First-principles data

1. tetragonal SrHfO3: DFT (PBE) cell volume per atom 14.0 Å³/atom
2. L12 NiAu3 (#221), -1.5% [110] uniaxial strain: MACE-MPA-0 (machine-learned potential) cell volume per atom 16.3 Å³/atom
3. ZrV4N5 (#71), +2.4% [100] uniaxial strain: DFT (r2SCAN) cell volume per atom 9.5 Å³/atom
4. In6GaPAs6 (R3m): DFT (PBEsol) cell volume per atom 27.1 Å³/atom
5. ordered Ba0.5Sr0.5TiO3 (#25): optB88-vdW cell volume per atom 12.6 Å³/atom
6. YAlO3 (#155), -1% [0001] uniaxial strain: MACE-MPA-0+D3(BJ) (machine-learned potential) cell volume per atom 11.5 Å³/atom; vs lab value: unstrained YAlO3 (P63/mmc): volume = 12.34 Å³/atom (diffraction)
7. Sn2Ge3 (Cm): GFN1-xTB (tight binding) cell volume per atom 27.3 Å³/atom
8. Na3H6TaO7 (R3), +0.8% biaxial strain in the (0001) plane: DFT (PBE) cell volume per atom 10.5 Å³/atom
9. HfPtSe4 (#10), (100)-plane biaxial strain: +1.5%: PET-OMat-S+D3(BJ) (machine-learned potential) cell volume per atom 22.9 Å³/atom
10. BiSb3Te6 (#8), (100)-plane biaxial strain: +2%: PBE+D3(BJ) cell volume per atom 31.9 Å³/atom
11. ordered In0.5Ga0.5Te0.5Se0.5 (#10): PET-OMat-S (machine-learned potential) cell volume per atom 26.5 Å³/atom
12. ordered V3Ge0.5Si0.5 (#200): DFT (PBE) cell volume per atom 13.2 Å³/atom